Simulation summary

PET-MAD-S 1.6 (machine-learned potential) gives CdInGaTe2S2 (space group P1) (remark: without LO-TO splitting) a top optical phonon of 319 cm⁻¹.

hybrid DFT (HSE06) predicts that AlB$_2$P$_3$ (space group No. 156) (remark: without LO-TO splitting) has a top optical phonon of 781 cm⁻¹.

DFT (PBEsol) predicts that Au$_5$AgGa (space group No. 123) (remark: without LO-TO splitting) has a top optical phonon of 204 cm⁻¹.

SevenNet-l3i5 (machine-learned potential) gives Sr$_2$YAlAg$_2$Se$_6$ (space group No. 8) (remark: without LO-TO splitting) a top optical phonon of 252 cm⁻¹.

DFT (PBEsol) gives Cs$_2$NaAsBr$_6$ (space group No. 225) (remark: without LO-TO splitting) a top optical phonon of 190 cm⁻¹.

DFT (LDA) gives As$_2$O$_2$Se (space group No. 139) (remark: without LO-TO splitting) a top optical phonon of 461 cm⁻¹.

MACE-MPA-0 (machine-learned potential) predicts that Al$_4$AsP$_3$ (space group No. 25) (remark: without LO-TO splitting) has a top optical phonon of 420 cm⁻¹.

DFT (r2SCAN) predicts that LiAgIn$_2$Se$_3$Te (space group No. 1) (remark: without LO-TO splitting) has a top optical phonon of 323 cm⁻¹.

DFT (PBEsol) predicts that LaBiGa2O6 (space group R3) (remark: without LO-TO splitting) has a top optical phonon of 685 cm⁻¹.

PET-OMAD-S (machine-learned potential) predicts that Mg$_2$STe (space group No. 156) (ε$_{biax}$ = +1.5% in the (0001) plane) (remark: without LO-TO splitting) has a top optical phonon of 334 cm⁻¹.

SevenNet-0 (machine-learned potential) gives monoclinic NiWO$_4$ (remark: not the ground state; without LO-TO splitting) a top optical phonon of 823 cm⁻¹. Measurements on it find a highest zone-centre phonon of 892 cm⁻¹ (monoclinic wolframite, single crystal, 300 K, polarized Raman scattering).

DFT (PBEsol) predicts that Be$_3$ZnS$_3$Se (space group No. 156) (remark: without LO-TO splitting) has a top optical phonon of 628 cm⁻¹.

DFT (r2SCAN) gives HfNiBi (space group No. 216) (remark: without LO-TO splitting) a top optical phonon of 183 cm⁻¹.

DFT (PBEsol) gives Be3MgTe4 (space group P-43m) (remark: without LO-TO splitting) a top optical phonon of 482 cm⁻¹.

PET-OMat-S (machine-learned potential) gives Be$_3$ZnSe$_3$Te (space group No. 6) (remark: without LO-TO splitting) a top optical phonon of 502 cm⁻¹.

hybrid DFT (HSE06) predicts that Sr$_2$RuGa (space group No. 160) (under 1.5 GPa) (remark: without LO-TO splitting) has a top optical phonon of 255 cm⁻¹.

DFT (PBEsol) predicts that CaLa2GeO (space group P4/mmm) (remark: without LO-TO splitting) has a top optical phonon of 397 cm⁻¹.

DFT (PBEsol) gives WInO4 (space group P21/c) (-3.6% uniaxial strain along [100], other dimensions held) (remark: without LO-TO splitting) a top optical phonon of 790 cm⁻¹.

rVV10 gives ordered VS0.5Se0.5Te (space group P3m1) (remark: without LO-TO splitting) a top optical phonon of 301 cm⁻¹.

hybrid DFT (HSE06) gives TiRhCuGa (space group No. 216) (ε$_{biax}$ = -2.4% in the (111) plane) (remark: without LO-TO splitting) a top optical phonon of 259 cm⁻¹.

rVV10 gives W$_4$S$_3$Se$_5$ (space group No. 156) (ε$_{biax}$ = -2.4% in the (0001) plane) (remark: without LO-TO splitting) a top optical phonon of 404 cm⁻¹.

DFT (r2SCAN) predicts that SrNi2F6 (space group P-31m) (remark: without LO-TO splitting) has a top optical phonon of 466 cm⁻¹.

DFT (PBEsol) gives Hg$_4$ZnSe$_2$Te$_3$ (space group No. 160) (ε$_{biax}$ = -3% in the (11$\bar{2}$0) plane) (remark: doubtful: differences from other cells or methods may come from unequal k-meshes, smearings or other settings; without LO-TO splitting) a top optical phonon of 185 cm⁻¹.

DFT (r2SCAN) gives Sr$_4$PBiO (space group No. 107) (remark: without LO-TO splitting) a top optical phonon of 320 cm⁻¹.